Computed values

Compound	Symmetry	Theory	Remark	Result	measured
PdS₂Br₆	C2, monoclinic	HSE06	-	calculated Eg 2.28 eV	-
Cs₂SiF₆ (cesium silicofluoride)	Fm3̄m, cubic	diffusion Monte Carlo on cohesion (with LDA's fixed nodes, against r²SCAN)	-	cohesive energy correction ΔE_coh from diffusion quantum Monte Carlo 0.03 eV/atom	-
KNa5O3	P-3m1	r2SCAN	-	E_form -1.31 eV/atom	-
Ba₃AgCoFeO₈	P3m1, trigonal	r²SCAN+U	the magnetic order is undecided	maximum atomic magnetic moment μ_max 3.26 Bohr magnetons; μ_0M_s 0.43 T; energy by which FM order is favored over the best competing order 1 meV per magnetic atom	-
MgNi₂Pb	Fm3̄m, cubic	r2SCAN	-	E_form 0.02 eV/atom	-
Li₂Al₂SeS₃	Pc, monoclinic	r2SCAN	-	electronic part of the relative permittivity at the r²SCAN level 4.13	-
cementite-type Cr₃C	-	PBE	-	atomic volume 9.7 Å³/atom	-
Fe₂S	Pnma, orthorhombic	r²SCAN+rVV10	-	atomic volume 12.7 Å³/atom	-
BaRh₂B₂C	I4/mmm, tetragonal	PBE	-	net magnetization 0.00 μ_B/atom	-
Na2EuScO4	Cm	r2SCAN	-	net magnetization 0.75 μ_B/atom	-
cubic perovskite thallium cadmium trichloride	-	r2SCAN	-	atomic volume 27.9 Å³/atom	TlCdCl3 (Pnma): volume 26.44 Å³/atom (diffraction)
Si2B2O7	C2	r2SCAN	-	elastic bulk modulus 39 GPa; modulus of elasticity in shear 37 GPa; Young's modulus E 85 GPa	-